DFT results

TaHfSi (Fmmm) by PET-OMAD-S (machine-learned potential) -> bulk modulus 161 GPa
ordered In0.5Ga0.5As0.25P0.5Sb0.25 (P2), at 2 GPa by GGA-PBEsol (remark: without LO-TO splitting) -> highest zone-center phonon 326 cm-1
Nb2IrAl3 (P6_3/mmc) by GGA-PBEsol -> volume 15.3 Å³/atom
Y2HfAs3 (P-3m1) by HSE06 hybrid DFT -> volume 22.6 Å³/atom
CuTiP2 (P4/nmm), on the lattice of CuZrP2 by GGA-PBEsol -> resistivity from phonons at 300 K (in the basal plane) 30.76 μΩ cm, resistivity from phonons at 300 K (along c) 94.04 μΩ cm, electron-phonon coupling constant λ 0.479, electrons' mean free path at 300 K 4.113 nm
ordered ZrTiSi0.5Ge0.5 (Imma) by DFT-LDA -> density of states within about 0.4 eV of the Fermi level 0.854 states/eV per atom
HfSiGe2O8 (P2/m) by GGA-PBEsol -> formation energy -2.36 eV/atom
CdAu2F8 (C2/m) by rVV10 -> formation energy -1.45 eV/atom
TaSn3S5Se3 (Pm), on the lattice of VSn3S5Se3 by rVV10+SOC -> density of states within about 0.4 eV of the Fermi level 0.208 states/eV per atom
La2Ti2GeO9 (C2/m) by optB88-vdW -> computed band gap 2.83 eV
K2NaAuO (P4/mmm) by MACE-MPA-0 (machine-learned potential) -> volume 26.5 Å³/atom
VBiO5 (C2/c) by GGA-PBEsol -> volume 15.9 Å³/atom
YZrAs2 (R-3m) by PET-OMAD-S (machine-learned potential) -> elastic constant C44 88.39 GPa, Poisson's ratio (Hill average) 0.279, longitudinal speed of sound in a polycrystal 5.345 km/s, transverse speed of sound in a polycrystal 2.958 km/s, elastic Debye temperature 353.1 K
InScO3 (Imma) by GW (G0W0@r²SCAN) -> computed band gap 2.84 eV
WPtCu (P-6m2) by BLYP -> density of states within about 0.2 eV of the Fermi level 0.440 states/eV per atom, mean Fermi velocity 4.925 10⁵ m/s
NbV5 (P-3m1) by GGA-PBEsol -> density of states within about 0.2 eV of the Fermi level 1.600 states/eV per atom, shear modulus (Hill average) 40.91 GPa, Young's modulus (Hill average) 114.5 GPa, elastic constant C11 243.1 GPa, elastic constant C12 159.8 GPa, elastic constant C13 172.1 GPa
MgSc3Cu2 (P4/mmm), on the lattice of MgSc3Ru2 by r2SCAN meta-GGA -> resistivity from phonons at 300 K (in the basal plane) 32.31 μΩ cm, resistivity from phonons at 300 K (along c) 38.83 μΩ cm, electron-phonon coupling constant λ 0.453, electrons' mean free path at 300 K 4.504 nm
Ta2Mo (P4/mmm) by r2SCAN meta-GGA -> resistivity times mean free path, ρλ (along c) 12.76 10⁻¹⁶ Ω m²
MoIr (Amm2) by r²SCAN-L -> density of states within about 0.2 eV of the Fermi level 0.761 states/eV per atom
CrIr5 (Cmmm) by DFT-LDA -> magnetic moment 0.13 μB/atom
MoNb6In (Pm-3) by GGA-PBEsol -> longitudinal speed of sound in a polycrystal 5.604 km/s, transverse speed of sound in a polycrystal 2.821 km/s, elastic Debye temperature 361.7 K
CuPbF6 (R-3) by GGA-PBEsol -> transverse speed of sound in a polycrystal 1.594 km/s, elastic Debye temperature 212.8 K
W3Nb (Cmcm) by r²SCAN+D3(BJ)-ATM+SOC -> density of states within about 0.2 eV of the Fermi level 0.310 states/eV per atom
WSnO4 (Pnna), +1% biaxial strain in the (001) plane by GGA-PBEsol (remark: without LO-TO splitting) -> highest zone-center phonon 950 cm-1 [measured: unstrained WSnO4 (Pnna): highest zone-centre phonon = 778 cm⁻¹ (powder, micro-Raman spectroscopy)]